First-principles data

rev-vdW-DF2 run on ordered Cd0.5Hg0.5S (P3m1, #156) (remark: doubtful: the gap is so narrow that the bands may be crossed or inverted) finished: theoretical smallest valence-to-conduction band gap at the same k-point = 0.090 eV
PBEsol run on Ga2Al5PAs6 (Cm, #8) finished: directional harmonic mean hole mass ⟨1/mh*⟩⁻¹ = 0.221 mₑ
PBEsol run on Co3Sn2S2 (R-3m) finished: DOS near EF (about ±0.4 eV) = 0.557 states/eV per atom, spin polarization ratio near the Fermi energy = 14.83 %, largest local spin magnetic moment μ_spin = 0.318 Bohr magnetons [experimental value: ordered moment = 0.3 μB (rhombohedral shandite, for Co, earlier transport measurements as cited)]
LDA run on InI (Cmcm, #63), two-dimensional crystal, 1 layer finished: electron affinity χ = 2.98 eV